DFT results

1. tetragonal Sr3Ge2O7 (space group #139): GGA-PBE net spin moment 0.00 μB per atom
2. tetragonal Ba2VSi2O7I (space group #100): r²SCAN+U net spin moment 0.00 μB per atom
3. T-lanthanum copper oxide (space group #139): HSE net spin moment 0.00 μB per atom
4. tetragonal Ba2TmNbO6 (space group #87): GGA-PBE (remark: 4f moments left out) net spin moment 0.00 μB per atom
5. orthorhombic KAgNpS3 (space group #63): r²SCAN net spin moment 0.50 μB per atom
6. KCuAgAs4 (space group F222): r²SCAN net spin moment 0.00 μB per atom
7. orthorhombic Mg(NH2)Br (space group #20): r²SCAN+rVV10 net spin moment 0.00 μB per atom
8. cubic NaAg3I4 (space group #215): r²SCAN+rVV10 net spin moment 0.00 μB per atom
9. MnTa2O6 (space group P-31m): r²SCAN+U net spin moment 0.00 μB per atom
10. KCoIO6 (space group Imma): r²SCAN+U net spin moment 0.00 μB per atom
11. cubic Pd6BeTl2 (space group #225): r²SCAN net spin moment 0.00 μB per atom
12. tetragonal SrPdF4 (space group #140): GGA-PBE net spin moment 0.00 μB per atom
13. orthorhombic K3Te7 (space group #65): r²SCAN net spin moment 0.00 μB per atom
14. orthorhombic CaSbO2Cl (space group #57): r²SCAN net spin moment 0.00 μB per atom
15. K5AuSn4 (space group I-4): r²SCAN net spin moment 0.00 μB per atom
16. trigonal sodium yttrium double carbonate (space group #163): r²SCAN net spin moment 0.00 μB per atom
17. tetragonal Na5Mn5P4N (space group #85): r²SCAN net spin moment 0.00 μB per atom
18. rhombohedral La2VTcO6 (space group #148): r²SCAN+U net spin moment 0.00 μB per atom
19. Cs4BiBr3 (space group C2/m): HSE06+D3 net spin moment 0.00 μB per atom
20. cubic HgZnMoO4 (space group #216): r²SCAN net spin moment 0.00 μB per atom
21. BeV2O4 (space group Pnma): r²SCAN (remark: the magnetic order is undecided) net spin moment 0.57 μB per atom
22. double perovskite Sr2CrOsO6 (space group #148): r²SCAN+rVV10 net spin moment 0.00 μB per atom; vs measured: saturation moment per atom 0.022 μB (polycrystal, 4.5 K, vibrating-sample magnetometry up to 35 T)
23. tetragonal CoFe2ReN4 (space group #121): r²SCAN net spin moment 1.25 μB per atom
24. α-LiMgP: GGA-PBE net spin moment 0.00 μB per atom
25. cubic K4VI6 (space group #229): r²SCAN+rVV10 net spin moment 0.00 μB per atom
26. cubic TlYbF3 (space group #221): HSE net spin moment 0.02 μB per atom
27. rhombohedral BaMnO2 (space group #166): r²SCAN+U net spin moment 0.00 μB per atom
28. tetragonal Na2AgPO4 (space group #82): r²SCAN net spin moment 0.00 μB per atom
29. hexagonal ThCoNi4 (space group #187): r²SCAN net spin moment 0.39 μB per atom
30. BeGeF4 (space group P4/n): r²SCAN+rVV10 net spin moment 0.00 μB per atom
31. MgMnNi2 (space group Fm-3m): r²SCAN net spin moment 1.25 μB per atom
32. monoclinic copper dinitrate (space group #14): r²SCAN+rVV10 net spin moment 0.00 μB per atom